Computed values

PET-OMAD-S (machine-learned potential) run on HgZnSiSe4 (space group I-4) (remark: without LO-TO splitting) finished: highest-frequency Γ mode without LO–TO splitting = 416 1/cm
GGA-PBEsol run on TiGePTe2, two-dimensional crystal, +1% biaxial strain in its plane (remark: without LO-TO splitting) finished: highest-frequency Γ mode without LO–TO splitting = 291 1/cm
GGA-PBEsol run on Ba2ZrTaO6 (space group P4/mmm) (remark: without LO-TO splitting) finished: highest-frequency Γ mode without LO–TO splitting = 659 1/cm
PET-MAD-S 1.6 (machine-learned potential) run on Zr3Si3N8 (space group R-3m) (remark: without LO-TO splitting) finished: highest-frequency Γ mode without LO–TO splitting = 855 1/cm
GGA-PBE run on strontium titanate (space group Amm2), +1.5% uniaxial strain along [001] (remark: without LO-TO splitting) finished: highest-frequency Γ mode without LO–TO splitting = 557 1/cm [expt.: unstrained SrTiO3 (cubic perovskite, Pm-3m): highest zone-centre phonon = 546.1 cm⁻¹ (single crystal, 300 K, FTIR reflectivity)]
SevenNet-l3i5 (machine-learned potential) run on scandium tantalate (space group Cmc21) (remark: without LO-TO splitting) finished: highest-frequency Γ mode without LO–TO splitting = 957 1/cm
PBE+D3(BJ) run on Mo2S2SeTe (space group P3m1), -2% uniaxial strain along [0001] (remark: without LO-TO splitting) finished: highest-frequency Γ mode without LO–TO splitting = 445 1/cm
GGA-PBEsol run on C40 tantalum disilicide (space group P6222) (remark: without LO-TO splitting) finished: highest-frequency Γ mode without LO–TO splitting = 410 1/cm
PET-OMat-S+D3(BJ) (machine-learned potential) run on 4H-zinc sulfide (space group P63mc), -1.6% biaxial strain in the (0001) plane (remark: without LO-TO splitting) finished: highest-frequency Γ mode without LO–TO splitting = 350 1/cm [expt.: unstrained ZnS (F-43m): highest zone-centre phonon = 277.5 cm⁻¹ (16 K, Raman scattering)]
r²SCAN run on Cr3Si-type V3As, +1% biaxial strain in the (110) plane (remark: without LO-TO splitting) finished: highest-frequency Γ mode without LO–TO splitting = 315 1/cm
GGA-PBE run on NaNbS2 (space group P63/mmc), -3.6% biaxial strain in the (10-10) plane (remark: without LO-TO splitting) finished: highest-frequency Γ mode without LO–TO splitting = 423 1/cm
DFT-LDA run on ScAl2N3 (space group P3m1) (remark: without LO-TO splitting) finished: highest-frequency Γ mode without LO–TO splitting = 779 1/cm